DFT results

PBE+D3(BJ) run on ordered WS0.75Se1.25 (P3m1), ordered P3m1 structure with 15% unlike-atom pairs finished: average volume per atom = 19 Å³/atom
DFT (PBEsol) run on FeNbO4 (Cmcm) finished: average volume per atom = 13 Å³/atom; vs experimental value: FeNbO4 (P2/c): volume = 10.82 Å³/atom (diffraction)
DFT-LDA run on ordered YSc0.5Al0.5N2 (R-3m), +0.5% biaxial strain parallel to (10-10) finished: average volume per atom = 12 Å³/atom
PBE+D3(BJ) run on Bi2Te2S (R-3m) finished: average volume per atom = 31 Å³/atom; vs experimental value: volume = 32.29 Å³/atom (diffraction)
DFT (PBEsol) run on alpha-Ga2O3 finished: average volume per atom = 10 Å³/atom; vs experimental value: Ga2O3 (C2/m): volume = 10.44 Å³/atom (273 K, diffraction)
revPBE run on Li2CdPb (Fm-3m) finished: average volume per atom = 21 Å³/atom; vs experimental value: volume = 18.71 Å³/atom (diffraction)
GFN1-xTB (tight binding) run on TaW2MoS8 (Pmm2), +0.8% [100] uniaxial strain finished: average volume per atom = 17 Å³/atom
rigid-ion Morse (force field) run on ordered Ba0.5Sr0.5TiO3 (Imm2), +0.75% biaxial strain parallel to (001) (remark: doubtful) finished: average volume per atom = 13 Å³/atom